Simulation summary

B2NAs (P-4m2), using the B2NP cell parameters by PW91 (remark: without LO-TO splitting) -> highest phonon wavenumber at q = 0 (without LO–TO splitting) 909 cm-1
YSc4In2N7 (R3m) by PET-OMAD-S (machine-learned potential) (remark: without LO-TO splitting) -> highest phonon wavenumber at q = 0 (without LO–TO splitting) 628 cm-1
NbRu2Al (P4/mmm), under +2.25% shear between [110] and [001] by revPBE (remark: without LO-TO splitting) -> highest phonon wavenumber at q = 0 (without LO–TO splitting) 365 cm-1
ZrPtNi2Si4 (Pm) by MACE-MPA-0 (machine-learned potential) (remark: without LO-TO splitting) -> highest phonon wavenumber at q = 0 (without LO–TO splitting) 388 cm-1
ScGa2AlN4 (P-42m) by PBEsol (remark: without LO-TO splitting) -> highest phonon wavenumber at q = 0 (without LO–TO splitting) 692 cm-1
NbNiCuAl (P4mm) by PBE (remark: without LO-TO splitting) -> highest phonon wavenumber at q = 0 (without LO–TO splitting) 296 cm-1
B2 AuZn by PBE+D3(BJ) (remark: without LO-TO splitting) -> highest phonon wavenumber at q = 0 (without LO–TO splitting) 159 cm-1
Hf2ZrGeO8 (P2/m) by PBEsol (remark: without LO-TO splitting) -> highest phonon wavenumber at q = 0 (without LO–TO splitting) 790 cm-1
SbTaC2 (R3m) by r2SCAN+rVV10 (remark: without LO-TO splitting) -> highest phonon wavenumber at q = 0 (without LO–TO splitting) 739 cm-1
YSc2N3 (I4/mmm), (001) in-plane biaxial strain of +1.6% by PET-OMat-S (machine-learned potential) (remark: without LO-TO splitting) -> highest phonon wavenumber at q = 0 (without LO–TO splitting) 579 cm-1
D022 TiAl3 (I4/mmm) by r2SCAN (remark: without LO-TO splitting) -> highest phonon wavenumber at q = 0 (without LO–TO splitting) 362 cm-1
MgSb2TiS6 (R3) by PBEsol (remark: without LO-TO splitting) -> highest phonon wavenumber at q = 0 (without LO–TO splitting) 339 cm-1
Sc4Ga3AlN8 (P-4) by PET-MAD-S 1.6 (machine-learned potential) (remark: without LO-TO splitting) -> highest phonon wavenumber at q = 0 (without LO–TO splitting) 714 cm-1
PtIn2 (Fm-3m) by PET-MAD-S 1.6 (machine-learned potential) (remark: without LO-TO splitting) -> highest phonon wavenumber at q = 0 (without LO–TO splitting) 132 cm-1
aluminum orthoniobate (P-4m2) by PBE (remark: without LO-TO splitting) -> highest phonon wavenumber at q = 0 (without LO–TO splitting) 709 cm-1
In2AlN3 (Imm2) by PBEsol (remark: without LO-TO splitting) -> highest phonon wavenumber at q = 0 (without LO–TO splitting) 671 cm-1
ErCoAgB2 (I-4m2) by MACE-MPA-0 (machine-learned potential) (remark: without LO-TO splitting) -> highest phonon wavenumber at q = 0 (without LO–TO splitting) 520 cm-1
InGa2BAs4 (P3m1) by PET-OMat-S (machine-learned potential) (remark: without LO-TO splitting) -> highest phonon wavenumber at q = 0 (without LO–TO splitting) 576 cm-1
cesium silicofluoride (Fm-3m) by r2SCAN (remark: without LO-TO splitting) -> highest phonon wavenumber at q = 0 (without LO–TO splitting) 719 cm-1 [experimental value: highest zone-centre phonon 723 cm⁻¹ (powder, infrared absorption in Nujol mull)]
RuNiAl2 (P4/mmm), (001) in-plane biaxial strain of +2% by PET-OMat-S (machine-learned potential) (remark: without LO-TO splitting) -> highest phonon wavenumber at q = 0 (without LO–TO splitting) 396 cm-1
HfSnO4 (Cmmm), -1.5% uniaxial strain along [010], other dimensions held by LDA (remark: without LO-TO splitting) -> highest phonon wavenumber at q = 0 (without LO–TO splitting) 802 cm-1
zinc-blende AlP (F-43m), +3% biaxial strain in the (111) plane by PBEsol (remark: without LO-TO splitting) -> highest phonon wavenumber at q = 0 (without LO–TO splitting) 422 cm-1 [experimental value: unstrained AlP (zincblende, F-43m): zone-centre TO phonon 54.5 meV]
HfPtSi (F-43m) by PBE (remark: without LO-TO splitting) -> highest phonon wavenumber at q = 0 (without LO–TO splitting) 252 cm-1
In3O4 (Fd-3m) by MACE-MPA-0 (machine-learned potential) (remark: without LO-TO splitting) -> highest phonon wavenumber at q = 0 (without LO–TO splitting) 440 cm-1